First-principles data

When RhNiBa2O6 (space group Fm-3m) (double counting: following, kelvin: 600) is calculated with PBEsol+DMFT at 600 K, paramagnetic, the paramagnetic DFT+DMFT gap is 0.6 eV, the largest screened local moment along one axis from paramagnetic DMFT is 2.2 Bohr magnetons and the largest DMFT instantaneous on-site magnetic moment (z component) is 2.56 Bohr magnetons.

When BiMnO3 (space group C2/c) (double counting: following, kelvin: 600) is calculated with PBEsol+DMFT at 600 K, paramagnetic, the paramagnetic DFT+DMFT gap is 1.2 eV, the largest screened local moment along one axis from paramagnetic DMFT is 3.9 Bohr magnetons and the largest DMFT instantaneous on-site magnetic moment (z component) is 3.99 Bohr magnetons. As measured, BiMnO3 (monoclinic distorted perovskite, C2/c) has a band gap of 0.9 eV (powder, soft X-ray emission and absorption).

We ran PBEsol+DMFT at 600 K, paramagnetic on CrKSe2 (space group R-3m) (double counting: following, kelvin: 600) and found that its paramagnetic DFT+DMFT gap is 1.3 eV, its largest screened local moment along one axis from paramagnetic DMFT is 3.2 Bohr magnetons and its largest DMFT instantaneous on-site magnetic moment (z component) is 3.44 Bohr magnetons.

When CrVO3 (space group R3c) (double counting: following, kelvin: 600) is calculated with PBEsol+DMFT at 600 K, paramagnetic, the paramagnetic DFT+DMFT gap is 0.9 eV, the largest screened local moment along one axis from paramagnetic DMFT is 2.9 Bohr magnetons and the largest DMFT instantaneous on-site magnetic moment (z component) is 3.02 Bohr magnetons.

We ran PBEsol+DMFT at 600 K, paramagnetic on rock-salt manganous oxide (double counting: following, kelvin: 600) and found that its paramagnetic DFT+DMFT gap is 2.9 eV, its largest screened local moment along one axis from paramagnetic DMFT is 4.8 Bohr magnetons and its largest DMFT instantaneous on-site magnetic moment (z component) is 4.85 Bohr magnetons. Experimentally, MnO (Fm-3m) has a band gap of 3.6 eV.

When Mn2Lu2O5 (space group Cmcm) (double counting: following, kelvin: 600) is calculated with PBEsol+DMFT at 600 K, paramagnetic, the paramagnetic DFT+DMFT gap is 3.9 eV, the largest screened local moment along one axis from paramagnetic DMFT is 4.8 Bohr magnetons and the largest DMFT instantaneous on-site magnetic moment (z component) is 4.85 Bohr magnetons.

We ran PBEsol+DMFT at 600 K, paramagnetic on NaMnF3 (space group Pnma) (double counting: following, kelvin: 600) and found that its paramagnetic DFT+DMFT gap is 6.1 eV, its largest screened local moment along one axis from paramagnetic DMFT is 4.9 Bohr magnetons and its largest DMFT instantaneous on-site magnetic moment (z component) is 4.92 Bohr magnetons.

We ran PBEsol+DMFT at 600 K, paramagnetic on CoSbOF3 (space group C2/m) (double counting: following, kelvin: 600) and found that its paramagnetic DFT+DMFT gap is 4.5 eV, its largest screened local moment along one axis from paramagnetic DMFT is 2.9 Bohr magnetons and its largest DMFT instantaneous on-site magnetic moment (z component) is 2.95 Bohr magnetons.